When NbTi₃Si₄ (Pm, #6) is calculated with PBEsol, the electronic DOS in a window of about ±0.2 eV centered on the Fermi energy is 0.494 states/eV per atom, the GH is 106.1 GPa, the E_VRH is 262.6 GPa, the Hill-averaged Poisson ratio is 0.238, the longitudinal wave speed cL in a polycrystal is 7.897 km s⁻¹ and the transverse sound velocity vt of the polycrystalline aggregate is 4.633 km s⁻¹.

When Ga4N3As (Pmm2) is calculated with TPSS, the calculated bandgap is 0.00 eV.

We ran r2SCAN on β-BaHfP₂O₈ (+0.75% (0001) biaxial strain) and found that its energy difference ΔE with respect to the unstrained lattice is 1.229 meV/atom and its average in-plane stress (tensile positive) is 1.737 GPa.

We ran r2SCAN on Sc₃InAl₂N₆ (P3̄m1, #164) and found that its volumetric mass density is 5.083 g cm⁻³, its mean nearest-neighbour (NN) spacing is 2.170 Å, its lattice constant a is 3.113 Å, its cell parameter along the c axis is 15.09 Å and its average In-site bond length (6 nearest neighbors) is 2.275 Å.

We ran SevenNet-l3i5 (machine-learned potential) on MgZn₃Te₄ (P4̄m2, #115) and found that its formation energy from the elements is -0.58 eV/atom.

We ran r2SCAN on rock-salt barium monotelluride (Fm3̄m, #225) and found that its average ε∞ is 5.299, its static refractive index n(0) averaged over directions is 2.302 and its birefringence (ne − no) is 0.000. In the lab, it shows an electronic permittivity of 5.3 (rock-salt) and a refractive index of 2.44 (cubic, at 589 nm, 298 K).

When NbAs2 (C2/m) (+1.5% biaxial strain in the (001) plane, other dimensions held) is calculated with optPBE-vdW, the calculated bandgap is 0.00 eV. Experiment gives unstrained NbAs2 (C2/m) a band gap of 0 eV (a metal, no gap).

When CsKH₂ (R3m, #160) is calculated with SevenNet-0 (machine-learned potential) (remark: without LO-TO splitting), the highest Γ-point phonon frequency is 654 cm-1.

When TiHg (P4/mmm, #123) is calculated with HSE06, the calculated bandgap is 0.00 eV.

We ran HSE06 on K₂CuF₂Br₂ (C2/m, #12) and found that its min. optical phonon freq. at Γ (imag. as negative) is -52.87 cm-1.

We ran r2SCAN+D3(BJ) on Hg2AsI2 (P-1) (at 8 GPa) and found that its first-shell I bond distance (max.) is 2.739 Å and its volume change is -20.67 %.

We ran MS1 on ScCuSi (P6̄2m, #189) and found that its calculated bandgap is 0.00 eV.

When Mg2CdNi3Zn2 (Immm) is calculated with SevenNet-0 (machine-learned potential) (remark: without LO-TO splitting), the highest Γ-point phonon frequency is 291 cm-1.

When Cd₂SnSiP₄ (I4̄, #82) is calculated with PBEsol, the V/N is 23.0 Å³/atom.

When BaSrPdAg (Amm2) (-1% biaxial strain in the (001) plane) is calculated with r2SCAN+SOC, the calculated bandgap is 0.00 eV.

When IrRuO₄ (P4̄2₁m, #113) ((2,2) superlattice) is calculated with PBEsol+DMFT, the max. long-lived d moment (PM state) is 0.333 Bohr magnetons, the largest equal-time local magnetic moment of any d shell is 1.500 Bohr magnetons and the ratio of the quasiparticle effective mass to the band mass is 1.246.

We ran r2SCAN+D3(BJ) on CaCdAsH (P6₃mc, #186) (+0.5% uniaxial deformation along [112̄0]) and found that its min. optical phonon freq. at Γ (imag. as negative) is 61.83 cm-1, its average ε∞ is 8.182 and its static refractive index n(0) averaged over directions is 2.860.

When AlB₂N₃ (P4̄m2, #115) (+0.5% (001) biaxial strain) is calculated with PBEsol, the calculated bandgap is 2.15 eV.

When CsLiCd₃O₄ (Cm, #8) is calculated with PBEsol (remark: without LO-TO splitting), the highest Γ-point phonon frequency is 497 cm-1.

We ran PBEsol on ZrWGe₂Si₂ (P4mm, #99) and found that its formation energy from the elements is -0.36 eV/atom.

We ran PET-OMAD-S (machine-learned potential) on CuAgHgSiSeTe₃ (P1, #1) and found that its formation energy from the elements is -0.10 eV/atom.

We ran MACE-MPA-0+D3(BJ) (machine-learned potential) on In₄TeSe₂S (Pm, #6) and found that its formation energy from the elements is -0.46 eV/atom.

When KSrI₃ (Cmcm, #63) is calculated with PBEsol, the calculated bandgap is 3.64 eV.

When LiRuAs₂O₆ (R3, #146) is calculated with HSE06 (remark: not the ground state; doubtful), the calculated bandgap is 1.97 eV.